rhombohedral Al4C3 in R-3m, (11-20) surface, 8.4 Å film by PBEsol → ionization potential 4.81 eV
galena (lead sulphide) in Fm-3m, neutral S(Pb), supercell of 32 atoms by HSE06 → calculated gap between filled and empty levels 0.082 eV, largest spin moment on one atom 0.475 μB
Mg4Ni3 in C2/m by PBEsol → volume 15.8 Å³/atom
ordered W0.5Mo0.5N in P6_3/mmc, neutral Mo(W), 32-atom host supercell, chemical potentials taken from the elemental phases by PET-MAD-S 1.6 (machine-learned potential) → formation energy -0.59 eV
NZr2 in P4_2/mnm, (001) surface, 4.9-Å-thick slab by PBE (remark: doubtful: it includes the strain energy of another functional's geometry) → surface energy 2.12 J/m2
HfOTe in P3m1, (11-20) surface, 7.1-Å-thick slab by optB88-vdW (remark: doubtful: it includes the strain energy of another functional's geometry) → surface energy 0.38 J/m2
ThCr2Si2-type Co2ScSi2, (100) surface, 3.7-Å-thick slab by PBE (remark: doubtful: it includes the strain energy of another functional's geometry) → surface energy 2.16 J/m2
RuCuAl4 in P4/mmm by PBE → density of states within about 0.4 eV of the Fermi level 0.378 states/eV per atom
Hf3S4Se2 in C2/m by PBE+D3(BJ) → lattice constant a 13.31 Å, lattice constant b 3.639 Å, lattice constant c 8.697 Å, density 6.723 g/cm³, mean distance to the nearest neighbour 2.553 Å, β of the conventional cell 105.5 °
SnSi4C5 in Cm, neutral C vacancy (site 3 of 5), 30-atom cell by r2SCAN → net spin moment of the cell 1.954 μB, largest spin moment on one atom 0.093 μB
Co4NbW in F-43m, Fe(W), 1 out of 4 by PBEsol → density of states within about 0.4 eV of the Fermi level 1.508 states/eV per atom, spin polarisation near the Fermi level -18.07 %, largest spin moment on one atom 2.458 μB
CHfNTi in R3m, (11-20) surface, 4.7-Å-thick slab by PET-MAD-S 1.6 (machine-learned potential) → surface energy 3.71 J/m2
zinc-blende mercury(II) selenide in F-43m by r2SCAN+D3(BJ)-ATM (remark: doubtful) → longitudinal speed of sound in a polycrystal 2.934 km/s, transverse speed of sound in a polycrystal 1.235 km/s, elastic Debye temperature 135.1 K [measured: Debye temperature 151 K (from elastic constants, 10 MHz pulse-echo elastic constants)]
fcc gold, (001) surface, 8.2-Å-thick slab by PBE → work function 5.15 eV [measured: work function 5.47 eV (fcc, single crystal, (001) face)]
cubic strontium disilicide, Al(Si), 1 out of 16 by r2SCAN → lattice constant a 6.564 Å, mean distance from the doped site to its 3 nearest neighbours 2.458 Å, change in volume per atom 0.946 %
boron nitride (BN) in P-6m2, isolated sheet, number of layers: 1 by PBEsol → ionization potential 5.91 eV
magnesium monosulfide (MgS), slab cut parallel to the (001) plane, about 10 Å thick, with cadmium in place of the outermost magnesium by PBE+D3(BJ) → ionization potential 4.77 eV
MoW2 in Fmmm, (010) surface, 8.9-Å-thick slab by PBE (remark: doubtful: it includes the strain energy of another functional's geometry) → surface energy 3.11 J/m2
CoFe2Ni in P4/mmm, (110) surface, 8.1-Å-thick slab by PBEsol → largest spin moment on one atom 2.896 μB
Li5NbO5 in C2/m, Zn(Li) (site 2 of 3), 1 out of 15 by PBEsol → lattice constant a 9.790 Å, lattice constant b 3.994 Å, lattice constant c 5.838 Å, mean distance from the doped site to its 5 nearest neighbours 2.095 Å, change in volume per atom 1.717 %
α-quartz silicon(IV) oxide in P3_221, (0001) surface, 10.9-Å-thick slab by PBEsol → ionization potential 8.35 eV [measured: SiO2 (amorphous): ionisation energy 9.4 eV]
delafossite CuO2Rh in R-3m, (10-10) surface, 4.5-Å-thick slab by MACE-MPA-0+D3(BJ) (machine-learned potential) → surface energy 1.32 J/m2
AgLiS in I4/mmm by revPBE+D3(BJ) (remark: doubtful: it includes the strain energy of another functional's geometry) → formation energy -0.64 eV/atom
CNNbTa in P3m1, neutral V(Nb), 36-atom host supercell, chemical potentials taken from the elemental phases by PET-OMat-S (machine-learned potential) → formation energy 2.59 eV
HfSSe, neutral V(Hf) in a sheet, +2.4% in-plane biaxial strain, 36-atom supercell by PBE (remark: doubtful) → work function 6.16 eV
Cu3Ni2 in C2/m, (001) surface, 7.9-Å-thick slab by r2SCAN → work function 4.43 eV
ilmenite cadmium metastannate in R-3, (0001) surface, 4.9-Å-thick slab by PBE → electron affinity 3.74 eV
AsNaZn in P4/nmm, neutral As(Na), 24-atom host supercell, chemical potentials taken from the elemental phases by r2SCAN → formation energy 2.61 eV
In2P3Tl in P3m1, (11-20) surface, 4.2-Å-thick slab by PBEsol → ionization potential 5.29 eV
δ′-NbN in P63/mmc, (10-10) surface, 7.7 Å film by r2SCAN (remark: doubtful: it includes the strain energy of another functional's geometry) → surface energy 2.39 J/m2
monoclinic hafnium dioxide in P2_1/c, (010) surface, 10.4-Å-thick slab by LDA → electron affinity 1.53 eV [measured: HfO2 (phase not stated): electron affinity 2.7 eV]
ordered GeS0.5Se0.5 in Cm, (010) surface, 3.8-Å-thick slab by HSEsol → ionization potential 5.45 eV [measured: GeS0.5Se0.5 (alloy, Pnma): ionisation energy 5.6 eV (XPS)]